First-principles data

| Formula | Space group | System | Functional | Remark | Theoretical E_gap [eV] | lab value |
|---|---|---|---|---|---|---|
| AsS2 | #12 | +1% uniaxial strain along [010] | PBEsol+D3 | - | 0.77 | - |
| AgBC4N4 | #215 | - | DFT-HSE06 | - | 6.07 | - |
| Sc2InN | #166 | -1% uniaxial strain along [0001] | AM05 | - | 0.00 | - |
| Pd3Ni3Ge2Si2 | #8 | - | DFT-PBEsol | - | 0.00 | - |
| Al5PtPd2 | #139 | on the lattice of Al5PtNi2 | DFT-PBEsol | - | 0.00 | - |
| WSTe | #10 | on the lattice of TiSTe | rVV10 | - | 0.00 | - |
| Pd3O8 | #148 | - | DFT-HSE06 | - | 0.00 | - |
| Cs2Li2HfS4 | #21 | - | DFT-HSE06 | - | 4.09 | - |
| BaInP | #194 | - | DFT (LDA) | - | 0.00 | - |
| Pd4Ni | #166 | spins ferromagnetic | DFT-PBEsol | - | 0.00 | - |
| BaAg2SiTe3Se | #35 | - | DFT-HSE06 | - | 1.02 | - |
| Sr3Ta2TiO9 | #164 | -0.8% uniaxial strain along [11-20] | mBEEF | - | 0.00 | - |
| GaAl4As2Sb3 | #119 | -1% biaxial strain in the (001) plane | DD-PBE0 | - | 1.34 | - |
| C8H4N2Se2 | #14 | at 1.5 GPa | optB88-vdW | - | 2.69 | - |
| CaTiPb2O6 | F-43m | on the lattice of CaZrPb2O6 | DFT (LDA) | - | 1.30 | - |
| Sr2HfMoO6 | #225 | on the lattice of Ba2HfMoO6 | DFT-HSE06 | - | 0.00 | - |
| FeSbSe | #14 | +2.4% biaxial strain in the (001) plane | DFT (LDA) | - | 0.44 | - |
| In3Ga2As3Sb2 | I-4m2 | -2.4% uniaxial strain along [100] | DFT-HSE06 | - | 0.17 | - |
| Hf3In5 | #47 | - | DFT-PBEsol | - | 0.00 | - |
| Fe7Ni2 | #164 | +3.6% biaxial strain in the (0001) plane | HISS | - | 0.00 | - |
| Pb4HgTe5 | #12 | - | DFT (LDA) | doubtful: the gap is so narrow that the bands may be crossed or inverted | 0.03 | - |
| BaBiO3 | #221 | at 4 GPa | DFT-PBEsol | - | 0.00 | - |
| Ba2SrCl6 | #189 | on the lattice of Ba2SrBr6 | DD-RSH-CAM | - | 7.25 | - |
| ZnSiP2 | #33 | +1.5% uniaxial strain along [100], other dimensions held | DFT (LDA) | - | 1.47 | ZnSiP2 (chalcopyrite, I-42d): band gap = 2.1 eV (earlier experiments on single crystals) |